Calculated properties

Within DFT-PBE, trigonal Cs$_2$IrF$_6$ [P-3m1, trigonal] is found to have an enthalpy of formation of -2.21 eV/atom.
Within r²SCAN+U, AcBi2NiTcO9 [P21] is found to have a calculated direct gap E$_g$^dir of 0.75 eV.
Within DFT-PBE, rhombohedral Nb$_5$C$_4$S [R3m, rhombohedral] is found to have a net spin moment of 0.00 Bohr magnetons per atom.
Within r²SCAN+rVV10, monoclinic RbNaHfTe$_3$ [C2/c, monoclinic] is found to have a volume of 36.6 Å³ per atom.
Li4SbS2I3 [P21] was studied in hybrid DFT (HSE06), where its calculated energy gap equals 2.66 eV.
Within DFT (r2SCAN), hexagonal Ta$_2$V$_3$Ge [P6$_3$/mmc, hexagonal] is found to have a calculated energy gap of 0.00 eV.
hexagonal ScCo$_6$Ge$_6$ [P6/mmm, hexagonal] was studied in DFT-PBE, where its crystallographic density D$_x$ equals 8.07 g cm⁻³, its energy above the lowest-energy combination of other phases equals -7 meV atom⁻¹, its atomisation energy per atom equals 4.70 eV/atom and its DOS at E$_F$ equals 0.48 per eV per atom.
Within DFT (r2SCAN), orthorhombic YMnNi [Imma, orthorhombic] is found to have a net spin moment of 1.07 Bohr magnetons per atom.
Within r²SCAN+rVV10, monoclinic Rb$_2$CeO$_3$ [C2/m, monoclinic] is found to have an enthalpy of formation of -2.61 eV/atom.
Within r²SCAN linear response, O3-NaTiO2 [R-3m] is found to have an energy width of the spin-wave dispersion from a linear-response (LR) calculation of 709 meV, a linear-response Curie–Weiss temperature Θ$_{CW}$ of 609 K and a T_N^MFA (linear response) of 623 K.
Within DFT-PBE, hexagonal MnPdGe [P-62m, hexagonal] is found to have a net spin moment of 1.10 Bohr magnetons per atom. Measurements on it find a net moment of 1.17 μB/atom (at 6 K).
BeIn2S4 [I-4] was studied in DD-r²SCANH with spin-orbit coupling, where its calculated energy gap equals 3.39 eV.
rhombohedral LaGa$_2$Ge$_2$ [R-3m, rhombohedral] (spin-paired calculation) was studied in DFT (r2SCAN), where its enthalpy of formation equals -0.50 eV/atom.
Within DFT (r2SCAN), LiCo7 [Im-3m] is found to have a calculated energy gap of 0.00 eV.
cubic perovskite RbMgF3 [Pm-3m] was studied in r²SCAN0, where its net spin moment equals 0.00 Bohr magnetons per atom.
Within DFT-PBE, hexagonal NpPd$_2$Cd$_3$ [P6/mmm, hexagonal] is found to have an enthalpy of formation of -0.14 eV/atom.
rhombohedral Ti$_7$Fe$_9$Si$_2$ [R-3m, rhombohedral] was studied in DFT-PBE, where its largest local moment equals 1.58 μB, its net magnetization equals 0.49 T, its abs((N_↑ − N_↓)/(N_↑ + N_↓)) at E$_F$ equals 2 % and its energy of the lowest non-ferromagnetic order relative to the ferromagnetic state equals 5 meV per magnetic atom.
tetragonal MnPdAs [P4/nmm, tetragonal] was studied in DFT (r2SCAN), where its volume equals 16.3 Å³ per atom.
tetragonal CoPt$_2$Cu [P4/mmm, tetragonal] was studied in DFT (r2SCAN), where its largest local moment equals 2.22 μB, its net magnetization equals 0.00 T, its abs((N_↑ − N_↓)/(N_↑ + N_↓)) at E$_F$ equals 0.0 % and its energy of the lowest non-ferromagnetic order relative to the ferromagnetic state equals -24.2 meV per magnetic atom.
tetragonal Na$_4$Fe$_2$BeAs$_4$ [I-42m, tetragonal] was studied in PBE0, where its PBE0 band gap equals 1.66 eV.
Within hybrid DFT (HSE06), rhombohedral FeCr$_3$S$_6$ [R3, rhombohedral] is found to have an enthalpy of formation of -0.90 eV/atom.
monoclinic NaNi$_2$MnO$_6$ [C2, monoclinic] was studied in r²SCAN+U, where its crystallographic density D$_x$ equals 4.13 g cm⁻³.
tetragonal SrMgMn$_2$O$_4$ [I-42m, tetragonal] was studied in DFT (r2SCAN), where its largest local moment equals 3.87 μB, its net magnetization equals 0.00 T and its energy of the lowest non-ferromagnetic order relative to the ferromagnetic state equals -131 meV per magnetic atom.
orthorhombic CrTaF$_7$ [Imma, orthorhombic] was studied in r²SCAN+rVV10, where its crystallographic density D$_x$ equals 4.30 g cm⁻³, its energy above the lowest-energy combination of other phases equals 40 meV atom⁻¹ and its atomisation energy per atom equals 5.25 eV/atom.